First-principles data

lithium nitrate (R-3c), [1-100] axis strained uniaxially by +1% by GGA-PBEsol (remark: without LO-TO splitting) -> highest-frequency Γ mode without LO–TO splitting 1410 cm^-1 [lab value: unstrained LiNO3 (R-3c): highest zone-centre phonon = 1385 cm⁻¹ (single crystal, polarized Raman spectroscopy)]
TlPbSbBr6 (P312) by PET-OMAD-S (machine-learned potential) (remark: without LO-TO splitting) -> highest-frequency Γ mode without LO–TO splitting 146 cm^-1
YSc2Si4 (Immm) by HSE (remark: without LO-TO splitting) -> highest-frequency Γ mode without LO–TO splitting 466 cm^-1
Hf4CO (Cmmm) by SevenNet-0 (machine-learned potential) (remark: without LO-TO splitting) -> highest-frequency Γ mode without LO–TO splitting 497 cm^-1